[r²SCAN] La2Pt4GeSi3 (space group P-4m2, tetragonal), neutral missing Si atom (5-fold site), 30 atoms per supercell: DOS near EF (about ±0.4 eV) = 0.471 states/eV per atom
[HSE06] Co3NiP4 (space group Pm, monoclinic), neutral missing Ni atom, 32-atom supercell, referenced to the pure elements (remark: doubtful: it includes the strain energy of another functional's geometry): energy of formation = 1.31 eV
[HSE06] NaCl-type GdBi, (001) face, 15.7-Å-thick slab (remark: doubtful): DOS near EF (about ±0.2 eV) = 0.082 states/eV per atom, spin polarization around the Fermi energy = 42.59 %
[HSE06] PtPdIn (space group C2/m), (010) surface, 8.2 Å film: DOS near EF (about ±0.2 eV) = 0.321 states/eV per atom
[PBEsol+DMFT] ScTiIrNi (space group F-43m, cubic): long-time d-shell moment in the paramagnet (maximum over sites) = 0.158 μB, maximum instantaneous local moment of a d shell = 1.605 μB, mass enhancement m*/m = 1.244
[r²SCAN+D3(BJ)] Re2SSe3 (space group P-1, triclinic): volume = 20.2 Å³/atom
[r²SCAN] SrAgSi (space group P63/mmc, hexagonal): DOS near EF (about ±0.4 eV) = 0.676 states/eV per atom
[r²SCAN] NbMo3 (space group Fm-3m, cubic): formation energy per atom = -0.09 eV/atom
[rVV10] Zr2Sn2S7Se (space group Pm): Voigt–Reuss–Hill shear modulus = 18.23 GPa, Young's modulus (Voigt–Reuss–Hill average) = 46.76 GPa, isotropic Poisson ratio (VRH) = 0.282
[PBEsol] KCdCO3F (space group P-6c2, hexagonal), neutral missing Cd atom, 42 atoms per supercell (remark: doubtful): total spin magnetic moment of the cell = 2 μB
[MS0] CaCuAl (space group I4/mmm, tetragonal), (100) face, 8.6-Å-thick slab: WF = 3.32 eV
[PBEsol] MgVO3 (space group Cmcm, orthorhombic), (010) face, 20.3-Å-thick slab: calculated band gap = 0.64 eV
[HSE06] Fe3SnGe, (10-11) film, about 8 Å thick, orientation given in the ordered crystal's axes, with cobalt in place of the outermost iron (remark: doubtful): WF = 4.68 eV
[r²SCAN] Ti4SiC2S (space group P-6m2, hexagonal), (11-20) face, 7.7-Å-thick slab: WF = 3.50 eV
[MGGAC] FrMnF3 (space group Pm-3m), Cu substituting for Mn, 1 in 6: total spin magnetic moment of the cell = 3.97 μB, maximum local spin moment = 4.648 μB
[PET-MAD-S 1.6+D3(BJ) (machine-learned potential)] In2TeSe (space group P2/m): bulk modulus K = 26 GPa
[HSE06] Cs2NaCrF6 (space group Fm-3m, cubic), (110) face, 12.2-Å-thick slab: ionization potential (IP) = 6.66 eV
[r²SCAN] HNiOF (space group R3m), Pd substituting for Ni, 1 in 7 (remark: doubtful: the run may have ended in a false, metastable or unconverged electronic or spin state): ΔE_sub = 2.56 eV
[r²SCAN] GeRhTe3, neutral Rh-on-Te antisite defect in a sheet, 30 atoms per supercell (remark: doubtful: a missing or small moment may come from starting with too little spin, or none): WF = 5.22 eV
[GAM] FeAlGe (space group P4/nmm, tetragonal), substitutional Ga impurity at the Al site, 1/8 substitution: DOS near EF (about ±0.4 eV) = 0.695 states/eV per atom
[r²SCAN] Cd2Zn5S7 (space group R3m), I substituting for S (site 5 of 7), 1 in 21: lattice parameter a = 3.937 Å, unit cell dimension c = 68.36 Å, ⟨dNN⟩ (dopant site, 4-fold coordination) = 2.810 Å, ΔV/V (per-atom volumes) = 3.401 %
[HISS] orthorhombic CuGeO3 (space group Pmma, orthorhombic), substitutional vanadium impurity at the Ge site, 1/8 substitution (remark: not the ground state; doubtful): calculated largest energy gap near the Fermi level = 3.542 eV; vs measured: undoped CuGeO3 (orthorhombic chain germanate, Pmma): band gap 3.5 eV (optical absorption)
[HISS] Pt3Ge2 (space group Cmcm, orthorhombic): DOS near EF (about ±0.4 eV) = 0.286 states/eV per atom
[PBEsol0] Mn2InTaO6 (space group R3, rhombohedral): calculated largest energy gap near the Fermi level = 4.269 eV, calculated gap between the highest occupied and lowest unoccupied levels = 4.269 eV, maximum local spin moment = 4.365 μB
[r²SCAN] GeSi11 (space group P31m, trigonal), neutral Ge-on-Si antisite defect (site 4 of 5), silicon-rich, 36 atoms/cell: energy of formation = -0.16 eV
[WC] Pd3S (space group Cmcm), P substituting for S, 25% P: DOS near EF (about ±0.4 eV) = 0.597 states/eV per atom
[PET-OMat-S (machine-learned potential)] Y3Ir2AgIn3 (space group P-62m), (10-10) surface, 19.7 Å film: E_surf = 1.07 J m⁻²
[r²SCAN+D3(BJ)] MgMn2O8 (space group P-3m1, trigonal), sheet, 3L: ionization potential (IP) = 8.75 eV
[HISS] CsCu3O2 (space group P-3m1, trigonal): calculated largest energy gap near the Fermi level = 3.376 eV, calculated gap between the highest occupied and lowest unoccupied levels = 3.376 eV
[r²SCAN+D3(BJ)-ATM] KAg2 (space group P63/mmc, hexagonal), (10-10) face, 5.0-Å-thick slab: calculated band gap = 0.00 eV
[HSE06] Lu2O2S (space group P-3m1, trigonal), neutral missing O atom, 30 atoms per supercell: mean outward NN displacement Δr around the defect = 0.033 Å, maximum host-atom displacement = 0.038 Å
[mBEEF] HfMn2Pt9 (space group P4/mmm), neutral Pt vacancy (site 4 of 4), 24-atom cell: DOS near EF (about ±0.4 eV) = 0.649 states/eV per atom, spin polarization around the Fermi energy = 19.05 %, total spin magnetic moment of the cell = 17.63 μB, maximum local spin moment = 4.179 μB